DFT results

1. AlInN4ScY [P2/m], neutral Sc antisite on the Al site (Sc_{Al}), 32 atoms per supercell: rSCAN computed widest gap near the Fermi level 1.611 eV, computed gap between filled and empty levels 1.611 eV
2. Co2Pt7 [Fmmm]: PBEsol density of states within about 0.4 eV of the Fermi level 1.115 states/eV per atom, spin polarisation near the Fermi level -36.21 %, largest spin moment on one atom 2.073 μB
3. BaRh2Zn(11-20) surface [R-3m], 11.1 Å thick: PBEsol surface energy 1.21 J/m²
4. ordered Ga0.5Al0.5P [R-3m]: LDA (remark: doubtful: it includes the strain energy of another functional's geometry) energy of formation -0.30 eV per atom
5. Ag5Cu4(010) surface [Fmm2], 5.9 Å thick: HSE06 (remark: doubtful: it includes the strain energy of another functional's geometry) surface energy 0.92 J/m²
6. Al2C2Ti3V [P-3m1], B replacing C (B_{C}) (site 2 of 3), doped with 25% boron: HSE06 density of states within about 0.4 eV of the Fermi level 0.309 states/eV per atom
7. IrMgSc2 [Fm-3m]: LDA density of states within about 0.4 eV of the Fermi level 0.686 states/eV per atom
8. Zn4HgSeTe4 [P1]: HSE06 (remark: doubtful: it includes the strain energy of another functional's geometry) energy of mixing from Zn5SeTe4 and Hg5SeTe4 in the I-4 structure 4.117 meV/atom
9. TiMo2AlC2 [P63/mmc]: HSE12s density of states within about 0.4 eV of the Fermi level 0.362 states/eV per atom
10. β-cobalt metal: LDA density of states within about 0.2 eV of the Fermi level 1.171 states/eV per atom, mean Fermi velocity 3.670 10⁵ m/s, spin polarisation near the Fermi level -70.20 %, largest spin moment on one atom 1.621 μB, magnetocrystalline anisotropy (positive for an easy axis) 0.000 meV/atom, magnetocrystalline anisotropy per volume (positive for an easy axis) 0.000 MJ/m³ [measured: magnetic anisotropy constant = -0.12 MJ/m³ (fcc); Co (cubic close-packed (fcc), nanocrystalline, Fm-3m): ordered moment = 1.8 μB (film, 21.6 nm, for Co, 300 K, SQUID magnetometry)]
11. ordered In0.6Ga0.4P(100) surface [I-4m2], 4.0 Å thick: r2SCAN ionization potential 5.52 eV
12. CaLa2Pd [Pnma]: r2SCAN lattice constant a 7.489 Å, lattice constant b 10.46 Å, lattice constant c 6.570 Å, density 5.475 g/cm³, mean distance to the nearest neighbour 2.972 Å, shortest distance between two atoms 2.944 Å
13. CNb2Se2 [R-3m], freestanding sheet, 3L: r2SCAN+D3(BJ) mean distance to the nearest neighbour 2.392 Å, height between the outermost atoms 23.97 Å, mean spacing of the layers 9.041 Å
14. Bi2FeSc3Ti3 [P-62m]: PBEsol+DMFT largest lasting moment of a d shell in the paramagnet 0.504 μB, largest instantaneous moment of a d shell 1.854 μB, mass enhancement of the quasiparticles 1.232
15. dipalladium silicide [P-62m], Mn replacing Si (Mn_{Si}) (site 1 of 2), doped with 5.56% manganese: MS-PBEl density of states within about 0.4 eV of the Fermi level 0.262 states/eV per atom, spin polarisation near the Fermi level 3.43 %, net spin moment of the cell 4.747 μB, largest spin moment on one atom 4.154 μB
16. Mg2CdS2Se [Cmc21], (010) surface, 10.7 Å film: LDA ionization potential 6.34 eV
17. L12 TiAl3 [Pm-3m], (111) surface, 4.6 Å film: PBEsol computed band gap 0.00 eV [measured: bulk TiAl3 (phase not stated): band gap = 0 eV (metallic, no gap)]
18. PdRb2Se2 [Immm]: r2SCAN shear modulus (Hill average) 14.33 GPa, Young's modulus (Hill average) 37.10 GPa, Poisson's ratio (Hill average) 0.295, longitudinal speed of sound in a polycrystal 3.175 km/s, transverse speed of sound in a polycrystal 1.713 km/s, elastic Debye temperature 184.0 K
19. Cu2MgSc, (10-10) slab, ~11 Å thick, indexed on the ordered crystal's axes: PBEsol work function 3.76 eV
20. InPd2U2 [P4/mbm]: PBEsol+SOC computed band gap 0.00 eV [measured: band gap = 0 eV (a metal, no gap)]
21. InPdTi [P63/mmc]: TASK density of states within about 0.2 eV of the Fermi level 0.649 states/eV per atom
22. thortveitite-type Sc2Ge2O7 [C2/m], C substituting for Ge, 1 in 6: HSE06 substitution energy 3.17 eV
23. Ge3Si [Pm], Sn substituting for Ge (site 3 of 12), 1 in 24: MS-PBEl computed widest gap near the Fermi level 0.469 eV, computed gap between filled and empty levels 0.469 eV
24. N5Ti4 [I4/m]: r2SCAN lattice constant a 6.662 Å, lattice constant c 4.128 Å